First-principles data

tetragonal Ca₅Al₂Bi in I4/mcm | r2SCAN | stiffness matrix element C11: 59.6 GPa | stiffness matrix element C12: 17.8 GPa | stiffness matrix element C13: 23.5 GPa | stiffness matrix element C33: 37.1 GPa | stiffness matrix element C44: 24.3 GPa | stiffness matrix element C66: 27.8 GPa
triclinic C₈H₆BrIN₂O₃ in P1̄ | r²SCAN+rVV10 | C 2p PDOS per atom integrated over occupied states: 2.6 | normalized first moment of the occupied C 2p projected density of states about the VBM: -5.19 eV | H 1s PDOS per atom integrated over occupied states: 0.6 | normalized first moment of the occupied H 1s projected density of states about the VBM: -5.72 eV | O 2p PDOS per atom integrated over occupied states: 4.5 | normalized first moment of the occupied O 2p projected density of states about the VBM: -3.61 eV
monoclinic TiSbS₄ in P2/m | r²SCAN+rVV10 | stiffness matrix element C46: -3.0 GPa
orthorhombic HfTi₂P in Cmcm | r2SCAN | CIELAB lightness: 75 | a* value: 4 | CIELAB yellow-blue coordinate b*: 1 | CIE 1976 a,b chroma: 4
Au4GaAl in P21/c | r2SCAN | Au 5d PDOS per atom integrated over occupied states: 9.7 | occupied Au 5d band center relative to the Fermi level: -4.89 eV | Ga 4s PDOS per atom integrated over occupied states: 1.4 | occupied Ga 4s band center relative to the Fermi level: -6.72 eV | Ga 4p PDOS per atom integrated over occupied states: 2.4 | occupied Ga 4p band center relative to the Fermi level: -4.13 eV
LiB2N2H11 in P21/c | r²SCAN+rVV10 | energy separation ΔE to the next valence band: 0.00 eV
monoclinic SnBF₄ in P2₁/c | r2SCAN | Sn 5s PDOS per atom integrated over occupied states: 1.7 | occupied Sn 5s band center relative to the Fermi level: -6.13 eV | Sn 5p PDOS per atom integrated over occupied states: 1.5 | occupied Sn 5p band center relative to the Fermi level: -2.94 eV | B 2p PDOS per atom integrated over occupied states: 0.8 | occupied B 2p band center relative to the Fermi level: -8.47 eV
tetragonal Y₂AuZn₃Al₄ in P4̄m2 | r2SCAN | unscreened Drude plasma frequency ħω_p: 4.92 eV | lowest unscreened intraband plasma energy over electric-field directions: 4.69 eV | first (lowest) plasmon energy: 13.66 eV | fraction of incident sunlight absorbed by an opaque specimen: 41 % | visible light transmission (VLT) through a 10 nm film: 20 % | width of the energy range where the principal components of Re ε differ in sign: 0.00 eV
Zn2InGaO5 in P63/mmc | HSE06 | calculated direct gap E_g^dir: 3.06 eV | calculated band gap with SOC: 3.04 eV; vs experiment: band gap = 3.16 eV (powder, diffuse reflectance)
cubic ZrRhPdSn in F4̄3m | r2SCAN | Fermi-level density of states: 0.63 per eV per atom
Rb2LaDyS4 in P2/m | r²SCAN+rVV10 | energy separation ΔE to the next valence band: 0.00 eV
orthorhombic LiLaSn₂ in Cmcm | r2SCAN | density: 6.29 g/cm³
orthorhombic BaAuAl₂ in Cmcm | r2SCAN | shear modulus G: 30.5 GPa | modulus of elasticity in tension: 77.1 GPa | ν: 0.26 | density: 6.35 g/cm³ | bulk modulus B: 52.1 GPa | Ranganathan–Ostoja-Starzewski anisotropy index: 0.81
monoclinic Li₃TbHo₂Se₆ in C2/m | HSE06 (remark: 4f levels left out) | calculated direct gap E_g^dir: 2.96 eV
tetragonal La₆CoRuSn₂ in I4/mmm | r2SCAN | Co-site V_zz: 2.84 ×10²¹ V/m² | Co-site field-gradient asymmetry parameter: 0.00 | Co quadrupolar coupling magnitude: 28.9 MHz | max. NQR freq. (Co): 6.19 MHz | Ru-site V_zz: -1.33 ×10²¹ V/m² | Ru-site field-gradient asymmetry parameter: 0.00
orthorhombic SrMg₄Ni in Pmma | r2SCAN | unscreened Drude plasma frequency ħω_p: 4.34 eV | lowest unscreened intraband plasma energy over electric-field directions: 3.51 eV | first (lowest) plasmon energy: 10.02 eV | negative of the ratio of the real to the imaginary part of the permittivity at 633 nm: 0.54 | fraction of incident sunlight absorbed by an opaque specimen: 29 % | visible light transmission (VLT) through a 10 nm film: 26 %
orthorhombic CuGe₂SiAs₄ in Fmm2 | r2SCAN | reflectance at a wavelength of 450 nm: 43 % | reflectance at a wavelength of 550 nm: 41 % | reflectance at a wavelength of 633 nm: 38 % | reflectance at a wavelength of 650 nm: 38 %
orthorhombic Sc₂TaRh₃ in Cmmm | r2SCAN | volume: 16.5 Å³ per atom
monoclinic Li₃TlIn₂O₆ in C2/m | r2SCAN | convex hull distance ΔE_hull: 31 meV per atom | atomisation energy per atom: 4.08 eV per atom | density: 6.78 g/cm³ | formation energy per atom including spin-orbit coupling: -1.687 eV per atom
triclinic C₁₂H₂₄Br₂FeN₂₄O₆ in P1̄ | HSE06 | calculated energy band gap: 1.91 eV
monoclinic KTlPbS₂ in C2/m | r²SCAN+rVV10 | convex hull distance ΔE_hull: 94 meV per atom | atomisation energy per atom: 3.23 eV per atom | density: 5.54 g/cm³ | formation energy per atom including spin-orbit coupling: -0.673 eV per atom
tetragonal La₂Pt₃GaAl₄ in P4̄m2 | r2SCAN | reflectance at a wavelength of 450 nm: 51 % | reflectance at a wavelength of 550 nm: 52 % | reflectance at a wavelength of 633 nm: 62 % | reflectance at a wavelength of 650 nm: 64 %
Y2Cu2O2TeSe in P4mm | r²SCAN shifted to the HSE06 gap | calculated E_onset − E_g: 0.19 eV | energy at which direct absorption first reaches 10 per micrometre: 3.36 eV | α at 589 nm (direct transitions only): 0.57 per μm | ideal solar conversion efficiency of a 0.5 micron thick PV cell without phonon-assisted absorption: 16.5 %
monoclinic SrAg₃Al₃ in P2₁/m | r2SCAN | calculated energy band gap: 0.00 eV
rhombohedral Li₇Ba₂ in R3̄m | r2SCAN | calculated energy band gap: 0.00 eV
La4FeSb2Se10 in Pbcm | r²SCAN+rVV10 | formation energy per atom: -1.51 eV per atom
Ba(OH)Cl in Pnma | r2SCAN | n-type DOS effective mass: 0.59 m_e | N_c at 300 K: 1.1e+19 cm^-3 | energy separation to the next conduction band: 0.29 eV | effective mass of holes: 2.8 m_e | hole DOS mass m_dh: 8.8 m_e | VB effective density of states at 300 K: 6.6e+20 cm^-3
monoclinic RbUO₂(AsO₄) in C2/c | r2SCAN | Rb-site V_zz: -4.08 ×10²¹ V/m² | Rb-site field-gradient asymmetry parameter: 0.28 | Rb quadrupolar coupling magnitude: 13.2 MHz | max. NQR freq. (Rb): 6.67 MHz | U-site V_zz: 86.1 ×10²¹ V/m² | U-site field-gradient asymmetry parameter: 0.20
monoclinic Y₄NSe₂S in P2/m | r2SCAN | distance between the nearest yttrium and nitrogen atoms: 2.46 Å | distance between the nearest yttrium and sulfur atoms: 2.70 Å | distance between the nearest yttrium and selenium atoms: 2.83 Å
orthorhombic La₄IrS₃ in Cmmm | r²SCAN+rVV10 | formation energy per atom: -2.00 eV per atom
Ti2NbNi2 in P4/mbm | r2SCAN | spontaneous magnetization: 0.13 T | spin polarization at E_F: 14 %
cubic Na₆SnI₈ in Fm3̄m | r²SCAN+rVV10 | energy separation ΔE to the next valence band: 0.96 eV